Formula; Space group; expt.; Functional; Result
monoclinic NbPO5; #10; -; r2SCAN, of the electrons alone, at long wavelengths; "index of refraction 1.937; optical birefringence 0.118"
Th3P4-type La3S4; -; linear thermal expansion coefficient 11.4 10⁻⁶/K; DFT (PBEsol); "mean linear thermal expansion coefficient at 300 K (full QHA, PBEsol) 15.3 ppm/K; fraction of the positive thermal expansion canceled by negative-Grüneisen modes at 300 K (PBEsol) 0.0 %"
tetragonal SrCo2P2; #139; volume 16.71 Å³/atom (diffraction); DFT-LDA; volume per atom 15.4 Å³/atom
Ba2MgOsO6; Fm-3m; -; r2SCAN meta-GGA; "maximum on-site magnetic moment 0.89 μ_B; volume magnetization μ_0M 0.18 T; abs(P(E_F)) 100 %; E(lowest non-FM order) − E(FM) 18 meV per magnetic atom"
K2TlSbO3; Cm; -; r2SCAN meta-GGA; net magnetic moment μ 0.00 μ_B/atom
rocksalt NbC; -; superconducting temperature 10.95 K (rocksalt); anisotropic Eliashberg theory in PBEsol; superconducting critical temperature T_c (anisotropic Migdal–Eliashberg) 11.7 K
monoclinic ZrSe2S; #11; -; a calculation of effective masses (r2SCAN on HSE06+D3's structure, without spin-orbit coupling); "minimum eigenvalue of the hole effective-mass tensor 0.47 m0; largest principal effective mass of holes 5.07 m0; hole DOS mass 2.67 m0; splitting between the top two valence bands at the VBM 0.16 eV; minimum splitting between the top two valence bands near the VBM 0.03 eV"
hexagonal Cs3K2AuSb2; #194; -; r2SCAN+rVV10; net magnetic moment μ 0.00 μ_B/atom
TlH3S2; Pmc21; -; r2SCAN+rVV10; net magnetic moment μ 0.00 μ_B/atom
rhombohedral CsBi3O5; #160; -; r2SCAN meta-GGA; volume per atom 32.1 Å³/atom
cubic CoTi2S4; #227; -; PBEsol, at 300 K with vibrations; V(300 K) from PBEsol including phonons 16.76 Å³/atom
tetragonal K2BeGeS4; #121; -; G₀W₀@r2SCAN; "minimum direct G0W0 band gap (r2SCAN starting point) 4.93 eV; energy difference between the lowest direct and fundamental quasiparticle gaps (G₀W₀, r²SCAN starting point) 0.34 eV"